With band alignment in G0W0 (on r2SCAN's bands), we obtain for the (100) surface of MgHg2Cd2Te5 in I-4m2 a G0W0 ionization potential of 6.06 eV and a depth of the G0W0 quasiparticle conduction band edge below the vacuum level of 4.89 eV.

With r2SCAN+rVV10, we obtain for trigonal nickel iridium chloride (NiIrCl6) in P-31c a highest magnetic moment on any atom of 1.49 μB, a μ_0M of 0.07 T, an absolute value of the spin polarization at E_F of 100 % and a magnetic energy difference ΔE = E_other − E_FM (lowest-energy other order) of 17 meV per magnetic atom.

Calculations on MgGa2SiN4 in Pmn21 with optB86b-vdW yield a calculated VBM–CBM gap of 3.00 eV.

With DFT-r2SCAN, we obtain for the (010) face of monoclinic rhodium tin sulfide (RhSnS) in P21/c a surface energy per unit area of 1.10 J m-2.

Calculations on a neutral O vacancy in NaInO2 in R-3m (O-rich) with DFT-r2SCAN yield an energy of formation of 4.69 eV.

With DFT-HSE06, we obtain for Ag2CuSbTe4 in I-4 (remark: without spin-orbit coupling) a calculated VBM–CBM gap of 0.07 eV.

Calculations on the (010) face of monoclinic rubidium oxide (RbO3) in P21 with DFT-r2SCAN (remark: may be polar) yield a surface energy per unit area of 0.26 J m-2.

With DFT-r2SCAN, we obtain for Fe2Ir in I4/mmm a ΔH_f of -0.17 eV/atom.

Calculations on β-MnB with DFT-r2SCAN yield an atomic volume of 8.3 Å³/atom. As measured, MnB (Pnma) has a volume of 8.59 Å³/atom (300 K, diffraction).

Calculations on In11VMo12O48 in Cmmm with r2SCAN+U yield a ΔH_f of -1.98 eV/atom.

With DFT-r2SCAN, we obtain for orthorhombic intermetallic Y5Co5Ga in Cmcm a magnetization M of 0.00 Bohr magnetons per atom.

With r2SCAN+rVV10, we obtain for the (211) face of cubic tantalum aluminum nitride (Ta3Al2N) in P4132 a surface energy per unit area of 2.71 J m-2.

Calculations on tetragonal BaAg2SiSe4 in I-42m with r2SCAN+rVV10 yield a magnetization M of 0.00 Bohr magnetons per atom.

With DFT-r2SCAN, we obtain for the (10-1) face of monoclinic La16CuO16Se3S8 in Cm a surface energy per unit area of 0.63 J m-2.

Calculations on orthorhombic zirconium tantalum carbide (ZrTa2C2) in Immm with DFT-r2SCAN yield a magnetization M of 0.00 Bohr magnetons per atom.

With the study of a defect in HSE06 (with r2SCAN+rVV10's lattice and size correction), we obtain for an interstitial O atom in monoclinic Ag2In2Se3S in C2 a HSE06 donor ionization energy of 1.02 eV and a depth of the deepest CTL from the closest band edge (HSE06 hybrid functional) of 0.12 eV.

Calculations on Ca5Al5Sn in P-6m2 with DFT-r2SCAN yield a ρ of 2.71 g cm⁻³, a formation energy with respect to competing phases of 26 meV per atom, an atomisation energy per atom of 3.31 eV/atom and a DOS at the Fermi level of 0.37 per eV per atom.

Calculations on AgHgPO4 in Fdd2 with DFT-r2SCAN yield a ρ of 6.99 g cm⁻³, a formation energy with respect to competing phases of 9 meV per atom and an atomisation energy per atom of 3.99 eV/atom.

With DFT-r2SCAN, we obtain for the (111) face of MnP-type PdGe a surface energy per unit area of 1.12 J m-2.

Calculations on orthorhombic Sr8Y3Cu8FeNb4O32 in Imm2 with r2SCAN+U yield a ρ of 5.82 g cm⁻³ and a formation energy with respect to competing phases of 38 meV per atom.

Calculations on tetragonal cesium chromium chloride (Cs2CrCl4) in I4/mmm with DFT-r2SCAN yield an atomic volume of 31.4 Å³/atom.

With r2SCAN+rVV10, we obtain for orthorhombic potassium tin selenide (K4Sn3Se8) in Ccce a bulk modulus K of 20 GPa.

Calculations on triclinic Cd7ZnSn8As12P4 in P1 (ISPIN = 1) with r2SCAN+rVV10 yield a ΔH_f of -0.18 eV/atom.

With DFT-r2SCAN, we obtain for rhombohedral In3Se2S2 in R-3m a shear elastic modulus of 8 GPa and a Young's modulus of elasticity of 21 GPa.